First-principles data

When unstrained Ti4AlN3 (P63/mmc) is measured, the volume is 11.33 Å³/atom (diffraction). At the PET-OMAD-S+D3(BJ) (machine-learned potential) level, the titanium aluminum nitride Ti4AlN3 (P63/mmc) (+3% (0001) biaxial strain) shows a volume of 11 Å³/atom.

According to MACE-MPA-0 (machine-learned potential), the calcium gadolinium copper oxide CaGdCuO4 (I4mm) has a volume of 12 Å³/atom.

In experiments on unstrained MnSe (P63mc), the volume is 24.70 Å³/atom (diffraction). At the GGA-PBEsol level, MnSe (manganese selenide) (P63/mmc) (+1% (10-10) biaxial strain) shows a volume of 18 Å³/atom.

According to PBE+D3(BJ), HgZn3Se2Te2 (Pmm2) (+1% (001) biaxial strain) has a volume of 27 Å³/atom.

According to GGA-PBE, the hafnium titanium oxide HfTi3O8 (Immm) has a volume of 11 Å³/atom.

At the rev-vdW-DF2 level, HfSnS3Se (Cm) shows a volume of 24 Å³/atom.

According to LAK, the tin zirconium oxide SnZrO3 (Pm-3m) has a volume of 15 Å³/atom.

At the GGA-PBE level, RbCd2AsS (I-4m2) shows a volume of 33 Å³/atom.

Experiment gives unstrained LuH2 (Fm-3m) a volume of 10.62 Å³/atom (diffraction). At the r²SCAN level, cubic lutetium dihydride (-3% (001) biaxial strain) shows a volume of 10 Å³/atom.

Experiment gives PtAl2 (Fm-3m) a volume of 17.20 Å³/atom (diffraction). According to GGA-PBE, PtAl2 (I4/mmm) has a volume of 15 Å³/atom.

At the GGA-PBEsol level, the titanium niobium nitride Ti5NbN6 (C2/m) shows a volume of 10 Å³/atom.

At the rev-vdW-DF2 level, MoReS3Se (Pmm2) (-1.6% (010) biaxial strain) shows a volume of 18 Å³/atom.

According to GGA-PBE, HfTiC (R3m) (-0.5% biaxial strain in the (0001) plane) has a volume of 15 Å³/atom.

At the rVV10 level, GeIn3SbS7 (P3m1) shows a volume of 23 Å³/atom.

As measured, unstrained TiO2 (I41/amd) has a volume of 11.17 Å³/atom (diffraction). At the PET-OMat-S+D3(BJ) (machine-learned potential) level, anatase titanium dioxide (uniaxial [110] strain of -2%) shows a volume of 11 Å³/atom.

At the optB88-vdW level, the magnesium cadmium oxide Mg2CdO3 (Immm) (+1.5% (001) biaxial strain) shows a volume of 11 Å³/atom.

According to DFT-LDA, the scandium tin arsenide ScSn3As4 (Pm-3m) has a volume of 23 Å³/atom.

According to GGA-PBEsol, intermetallic Ag3CuNi2Sn2 (P-4m2) (+0.8% (001) biaxial strain) has a volume of 15 Å³/atom.

At the GFN1-xTB (tight binding) level, Ge5C7 (P3m1) (-1% (0001) biaxial strain) shows a volume of 11 Å³/atom.

At the GFN1-xTB (tight binding) level, W2SSe3 (P3m1) shows a volume of 18 Å³/atom.

According to GGA-PBEsol, the tungsten molybdenum nitride WMoN2 (P63/mmc) (uniaxial [1-100] strain of +3%) has a volume of 10 Å³/atom.

According to GGA-PBE, the potassium iridium chromium fluoride K6IrCrF12 (R-3m) (pressurized to 2 GPa) has a volume of 17 Å³/atom.

According to GGA-PBE, the hafnium tantalum carbide HfTaC2 (P2/m) (uniaxial [100] strain of +3.6%) has a volume of 12 Å³/atom.

At the PET-OMat-S (machine-learned potential) level, the titanium chromium carbide TiCrC2 (R-3m) (+0.5% (0001) biaxial strain) shows a volume of 9 Å³/atom.